{"formula": "TeSeO4", "sg": "No. 5", "xc": "HSE06, of the electrons alone, at long wavelengths", "optical birefringence": 0.497, "index of refraction": 2.034}
{"formula": "UTe7O24", "sg": "R-3", "xc": "DFT (r2SCAN)", "average volume per atom [A^3/atom]": 12}
{"formula": "Ba3LaV4O12", "sg": "Im-3m", "xc": "DFT (r2SCAN)", "density [g cm⁻³]": 6.50, "formation energy with respect to competing phases [meV per atom]": 38, "cohesive energy [eV atom⁻¹]": 6.20, "D(EF) [per eV per atom]": 0.27}
{"formula": "beryllium difluoride", "sg": "No. 137", "case": "temperature: 300", "xc": "r2SCAN+rVV10", "lattice thermal conductivity along the most conductive direction at 300 K (dispersion-corrected r2SCAN) [W m-1 K-1]": 33.1, "isotopically pure average lattice thermal conductivity at 300 K (r2SCAN, BTE) [W m-1 K-1]": 22.30, "fractional four-phonon contribution to the inverse lifetime of heat-carrying phonons at 300 K from Boltzmann transport theory at the r2SCAN level [%]": 13.0, "phonon mean-free-path at a normalised accumulated thermal conductivity of 0.5 at 300 K (Peierls–Boltzmann equation, r²SCAN) [nm]": 11.6, "BTE-calculated LTC along the a axis at 300 K using r2SCAN [W m-1 K-1]": 33.12, "κL along b at 300 K (r2SCAN, phonon BTE) [W m-1 K-1]": 33.12}
{"formula": "xenotime yttrium(III) phosphate", "sg": "No. 141", "case": "temperature: 300, grain: 20", "xc": "Boltzmann equation in r2SCAN", "average lattice thermal conductivity at 300 K from the Boltzmann transport equation with r2SCAN [W m-1 K-1]": 17.28, "300 K lattice thermal conductivity (LTC) in the lowest-κ direction from r2SCAN Boltzmann transport calculations [W m-1 K-1]": 14.67, "lattice thermal conductivity anisotropy ratio κ_max/κ_min at 300 K (BTE, r2SCAN)": 1.53, "r2SCAN BTE mode-averaged phonon linewidth normalized by frequency at 300 K [%]": 0.90, "relative coherence contribution to the lattice thermal conductivity at 300 K (BTE, r2SCAN) [%]": 2.04, "isotropically averaged lattice contribution to the thermal conductivity for a crystallite size of 20 nm at 300 K (DFT, r2SCAN) [W m-1 K-1]": 6.1, "expt.": "thermal conductivity 12.02 W/(m K) (polycrystal, 98% dense, 293 K, from thermal diffusivity and specific heat)"}
{"formula": "Cs2ZrTe3(100)", "sg": "No. 63", "xc": "DFT (r2SCAN)", "ionisation energy [eV]": 3.6}
{"formula": "Y3BiOF10", "sg": "No. 6", "xc": "DFT (r2SCAN)", "calculated band gap Eg [eV]": 4.0}
{"formula": "Al2BiP", "sg": "No. 122", "xc": "HSE06+D3", "E_f [eV atom⁻¹]": -0.3}